DFT results

MS-B86bl gives Hf2InN (R3m, rhombohedral) an energy of formation of -0.99 eV/atom.
rev-vdW-DF2 gives Al2BNP2 (Cm, monoclinic) a hole mass (harmonic mean over directions) of 0.393 m_e.
PBEsol+SOC predicts that Mg5SeTe4 (I-4m2, tetragonal) (-1% equibiaxial strain in (001)) has a volume of 31.6 Å³/atom.
DFT (PBEsol) gives GaAl2N3 (I-4m2, tetragonal) (-2% equibiaxial strain in (001)) (remark: doubtful) a hole mass (harmonic mean over directions) of 0.580 m_e.
DFT (PBEsol) predicts that ZnGa4P4S (R3m) has a lowest optical phonon at the zone centre (negative if imaginary) of 54.60 cm⁻¹, a mean electronic relative permittivity of 9.696 and a long-wavelength refractive index (mean over directions) of 3.114.
DFT (r2SCAN) gives HfZrPt2Ga4 (Amm2, orthorhombic) (12 GPa) a lowest optical phonon at the zone centre (negative if imaginary) of 86.73 cm⁻¹.
hybrid DFT (HSE06) predicts that Be2SSe (P-4m2, tetragonal) (2 GPa) has a computed band gap of 3.34 eV.
hybrid DFT (HSE06) gives In2Al4P3As3 (P3m1, trigonal) (+2% equibiaxial strain in (0001)) a computed smallest direct gap of 1.682 eV, an energy relative to the unstrained cell of 9.237 meV/atom and a mean in-plane stress, positive in tension of 3.073 GPa.
DFT (r2SCAN) gives SrHfO3 (Cmcm, orthorhombic) (+3% biaxial strain in (010), no Poisson relaxation) an energy relative to the unstrained cell of 27.51 meV/atom and a mean in-plane stress, positive in tension of 10.15 GPa.
DFT (r2SCAN) gives Ag2ZnSiS4 (I-4) a mean electron mass of 0.22 m_e.
DFT (r2SCAN) gives chalcostibite CuSbS2 (Pnma) (at 8 GPa) (remark: without LO-TO splitting) a top optical phonon of 392 cm-1. When CuSbS2 (orthorhombic chalcostibite, Pnma) is measured, the highest zone-centre phonon is 332 cm⁻¹ (film, Raman spectroscopy).
BLYP predicts that YAl3O6 (R3, rhombohedral) has a volume of 10.2 Å³/atom.
DFT (PBEsol) predicts that Ga2AlAs3 (P3m1, trigonal) (remark: doubtful: two programs disagree under PBEsol) has a lattice thermal conductivity along the c axis at 300 K of 26.74 W/(m K).
rVV10+SOC gives CuAl (Pmmm, orthorhombic) (cell parameters taken from PtAl) a density of states within about 0.2 eV of the Fermi level of 0.411 states/eV per atom.
DFT-LDA predicts that SrPb2O2F2 (C2/m, monoclinic) (remark: doubtful: it includes the strain energy of another functional's geometry) has an energy of formation of -2.43 eV/atom.
PET-OMAD-S (machine-learned potential) predicts that Ga2Al2BSb5 (R3m, rhombohedral) has a lowest optical phonon at the zone centre (negative if imaginary) of 32.67 cm⁻¹.